Calculated properties

Calculations on orthorhombic ZrNbP (space group Pnma) with r2SCAN meta-GGA yield a volume of 17 Å³/atom. Experiment gives it a volume of 17.08 Å³/atom (diffraction).
Calculations on rhombohedral Li2TeI6 (space group R-3) with r2SCAN+D4 yield a bulk modulus of 13 GPa.
With r2SCAN meta-GGA, we obtain for monoclinic Ta2N3(10-1) surface (space group P2_1/m) a work function of 4.5 eV.
Calculations on the (010) surface of gamma-Ca2SiO4 (space group Pnma) with r2SCAN meta-GGA yield a surface energy of 1.2 J/m2.
Calculations on monoclinic Cu2CdGeTe3Se(001) surface (space group Cm) with r2SCAN+rVV10 yield a surface energy of 0.5 J/m2.
With DFT-LDA, we obtain for hexagonal Ta5Ge3B (space group P6_3/mcm) a bulk modulus of 230 GPa.
With HSE06 hybrid DFT, we obtain for tetragonal Zn2SeS (space group P-4m2) a theoretical least direct gap of 2.76 eV and a theoretical band gap with spin-orbit coupling of 2.66 eV.
Calculations on Bi4As2S3 (space group C2/m) (elements: metals) with r2SCAN+rVV10 yield an energy of the cheapest swap of two unlike atoms of -0.08 eV.
With r2SCAN meta-GGA, we obtain for triclinic MnNb8Mo3O32 (space group P1) (remark: the magnetic order is undecided) a largest atomic moment of 0.72 μB, a magnetisation of 0.02 T and a lead of parallel spins over the best other order of 0.0 meV per magnetic atom.
Calculations on hexagonal Hf5Ag3N(10-10) surface (space group P6_3/mcm) with r2SCAN meta-GGA yield a work function of 4.3 eV.
Calculations on monoclinic MnGeBr4 (space group C2/m) with r2SCAN+U+rVV10 yield a theoretical least direct gap of 3.01 eV.
With the study of doping limits (r2SCAN, against HSE06's band edges), we obtain for tetragonal Li2SrGeS4 (space group I-42m) a n-type doping limit below the conduction-band bottom of 0.68 eV.
Calculations on rhombohedral CdGaAsS (space group R3m) with r2SCAN+rVV10 yield an electrons' distance to the next band at their edge of 1.10 eV, a holes' least distance to the next band, among the states near their edge of 0.00 eV, a hole mass in the lightest direction of 0.31 mₑ, a hole mass in the heaviest direction of 1.75 mₑ, a distance from the holes' edge to the other spin's of 0.00 eV and a holes' distance to the next band at their edge of 0.00 eV.
Calculations on Ba7Ru16VO48 (space group P31m) with r2SCAN meta-GGA yield a bulk modulus of 81 GPa.
With the study of a defect (r2SCAN, against HSE06's band edges), we obtain for interstitial F in Ba2Bi2O5 (space group P21/c) a defect's formation energy in mid-gap, under the growth that favours it of 1.13 eV and an interstitial's formation energy in mid-gap, from its element of -2.70 eV.
Calculations on monoclinic Sr8Ca15MnSb16 (space group Cm) with HSEsol yield a largest atomic moment of 4.60 μB and a magnetisation of 0.04 T.
Calculations on Cu3VTeS3 (space group R3m) with r2SCAN meta-GGA yield an elongation of the equilibrium shape of 1 and a flatness of the equilibrium shape of 1.063.
Calculations on the (011) surface of CaPdCu (space group Imma) with r2SCAN meta-GGA yield a work function of 2.9 eV.
With r2SCAN+U, we obtain for cubic Cu3Co3Te2O12 (space group I2_13) a shear modulus of 59 GPa and a Young's modulus of 158 GPa.
With HSE06 hybrid DFT, we obtain for ZnMnSn2O6 (space group R3) a net magnetic moment of 0.0 μB/atom.
With r2SCAN+rVV10, we obtain for the (10-10) surface of D019 WIr3 (space group P63/mmc) a work function of 5.3 eV.
Calculations on Mg2NbN3 (space group Cc) with HSE06 hybrid DFT yield a formation energy of -1.1 eV/atom.
Calculations on triclinic Ag16Cu8AuO4(PO4)7 (space group P1) with r2SCAN meta-GGA yield a volume of 13 Å³/atom.
With r2SCAN meta-GGA, we obtain for tetragonal La5Si4(101) surface (space group P4_12_12) a work function of 3.3 eV.
Calculations on AgCuHgSiS4 (space group I-4) with r2SCAN meta-GGA yield an energy of the cheapest swap of two unlike atoms of 0.11 eV.
Calculations on inverse spinel nickel(II) aluminate (space group Imma) with r2SCAN+U yield a bulk modulus of 208 GPa.
With r2SCAN meta-GGA, we obtain for the (01-11) surface of Nb5Sn (space group P-3m1) a work function of 3.8 eV.
With RPBE, we obtain for tetragonal CePt2In6Sn(001) surface (space group I4/mmm) a surface energy of 0.7 J/m2.
Calculations on Heusler Co2ZnGe(110) surface with RPBE yield an adsorption energy of whole H2S in RPBE of -0.27 eV.
Calculations on hexagonal AcNi2 (space group P6/mmm) with r2SCAN meta-GGA yield a shear modulus of 31 GPa and a Young's modulus of 84 GPa.
Calculations on a neutral N vacancy in Zn3MoN4 (space group Pmn21) with r2SCAN meta-GGA yield a change of the net moment by a vacancy of 1 μB.
With r2SCAN meta-GGA, we obtain for hexagonal Sc2BiSe (space group P-6m2) a formation energy of -1.3 eV/atom.